Calculated properties

We ran r2SCAN on Ca$_2$Pd (I4/mmm, #139) and found that its heat of formation is -0.48 eV atom⁻¹.
When Mg$_5$HgGa$_3$Al (R3m, #160) (wavelength: 800, thickness: 10) is calculated with PBE, from the optical spectrum, the plasma frequency of the Drude term is 8.61 eV.
When Zn$_2$SCl$_2$ (I$\bar{4}$m2, #119) is calculated with HSE06, the calculated minimum direct band gap is 4.45 eV.
When CaPd2Si2 (I4/mmm) is calculated with r2SCAN, the ρ is 5.90 g/cm³, the energy relative to competing phases is -47 meV atom⁻¹, the cohesive energy E$_c$ is 4.74 eV atom⁻¹ and the Fermi-level density of states is 0.51 per eV per atom.
When Cs$_3$Pb$_2$F$_7$ (Pnma, #62) is calculated with r2SCAN, the heat of formation is -2.73 eV atom⁻¹.
We ran isotropic Eliashberg theory in PBEsol on Pd3AuH (Pm-3m) and found that its isotropic Eliashberg T$_c$ is 0.0 K.
When TcIr (Pmma, #51) is calculated with r2SCAN, the heat of formation is -0.33 eV atom⁻¹.
When Na$_3$H$_2$ (Pm$\bar{3}$m, #221) is calculated with r2SCAN, the largest site-resolved magnetic moment is 0.04 Bohr magnetons, the magnetization is 0.12 T, the abs((N_↑ − N_↓)/(N_↑ + N_↓)) at E$_F$ is 67 % and the magnetic energy difference ΔE = E$_{other}$ − E$_{FM}$ (lowest-energy other order) is 12 meV per magnetic atom.
When AgScTe$_2$ (R$\bar{3}$m, #166) (temperature: 600, bands: hse06, carriers: electrons, doping: 19) is calculated with AMSET without the carriers' screening of phonons (r2SCAN's bands fitted to HSE06's, with spin-orbit coupling), the μ$_e$ (AMSET, 600 K) is 9 cm²/Vs, the μ$_e$ (AMSET, 600 K, second-best axis) is 9 cm²/Vs, the relative contribution of polar optical phonons to electron scattering in the pure crystal at 600 K is 93 %, the 1/τ$_{POP}$ (electrons, pure crystal, 600 K) is 213.5 per ps, the μ$_n$ from AMSET at 600 K and 10¹⁹ electrons/cm³ is 9 cm²/Vs and the electrical conductivity at an electron concentration of 10¹⁹ cm⁻³ and 600 K (AMSET) is 15 S/cm.
We ran r2SCAN+rVV10 on potassium pentafluoroaluminate (P4/mmm, #123) and found that its V/N is 15.7 A^3/atom. When it is measured, the volume is 16.45 Å³/atom (diffraction).
When RbBiS2 (R-3m) is calculated with r2SCAN, of the electrons alone, at long wavelengths, the birefringence is 0.722.
We ran r2SCAN on Ru$_3$OsB$_8$ (Pmm2, #25) and found that its magnetic moment per atom is 0.00 μ_B/atom.